{"compound": "LiMnAs", "space_group": "P4/nmm, no. 129", "method": "DFT-PBE", "average DOS within approximately ±0.2 eV of the Fermi level [states/eV per atom]": 0.460, "DOS spin polarization near EF [%]": 6.78, "largest local magnetic moment (spin contribution) [μB]": 1.730, "measured": "LiMnAs (tetragonal, antiferromagnetic, P4/nmm): ordered moment 3.72 μB (for Mn, 1.6 K, neutron powder diffraction)"}
{"compound": "Ni4Sn3Si", "space_group": "Pm, no. 6", "system": "-1.5% biaxial strain in the (010) plane", "method": "rSCAN", "average DOS within approximately ±0.2 eV of the Fermi level [states/eV per atom]": 0.295}
{"compound": "PbZnTe2", "space_group": "R-3m, no. 166", "system": "on the lattice of PbCdTe2", "method": "DFT-PBEsol", "remark": "doubtful", "average DOS within approximately ±0.2 eV of the Fermi level [states/eV per atom]": 0.179}
{"compound": "SrTl", "space_group": "Pm-3m", "method": "PW91", "average DOS within approximately ±0.2 eV of the Fermi level [states/eV per atom]": 0.604, "mean Fermi speed [10⁵ m/s]": 7.579}
{"compound": "VGe2Sb", "space_group": "R3m, no. 160", "system": "-1.6% biaxial strain in the (0001) plane", "method": "DFT-PBE", "average DOS within approximately ±0.2 eV of the Fermi level [states/eV per atom]": 0.763, "mean Fermi speed [10⁵ m/s]": 2.588}
{"compound": "NbWSe4", "space_group": "P-6m2, no. 187", "method": "DFT (LDA)", "average DOS within approximately ±0.2 eV of the Fermi level [states/eV per atom]": 0.469}
{"compound": "CoAg2Cu", "space_group": "P-6m2, no. 187", "system": "-0.5% biaxial strain in the (0001) plane", "method": "DFT (r2SCAN)", "average DOS within approximately ±0.2 eV of the Fermi level [states/eV per atom]": 0.430, "mean Fermi speed [10⁵ m/s]": 6.534, "DOS spin polarization near EF [%]": -37.50, "largest local magnetic moment (spin contribution) [μB]": 2.095}
{"compound": "Cu3Au-type PtCu3", "method": "DFT (r2SCAN)", "average DOS within approximately ±0.2 eV of the Fermi level [states/eV per atom]": 0.399}